Calculated properties

Compound; Symmetry; Case; expt.; Method; Remark; Result
stishovite (silica); P42/mnm; uniaxial [110] strain of -1.2%; unstrained SiO2 (P42/mnm): thermal conductivity = 80 W/(m K) (single crystal, 295 K, time-domain thermoreflectance); PET-OMAD-S (machine-learned potential); -; "mean lattice thermal conductivity at 300 K 88.59 W/(m K); lattice thermal conductivity across the c axis at 300 K 73.46 W/(m K); lattice thermal conductivity along the c axis at 300 K 118.8 W/(m K); mean lattice thermal conductivity at 300 K with a single isotope of each element 90.65 W/(m K)"
antifluorite lithium selenide; Fm-3m; biaxially strained by +0.5% in the (001) plane; -; GLLB-SC; doubtful; mean electron effective mass 0.39 m_e
W (tungsten); -; biaxially strained by -3% in the (001) plane; unstrained W (body-centered cubic, Im-3m): resistivity = 5.5 μΩ cm; PBEsol; -; phonon-limited resistivity at 300 K 4.9 μΩ cm
bcc indium; -; -; -; r²SCAN; -; density of states within about 0.4 eV of the Fermi level 0.459 states/eV per atom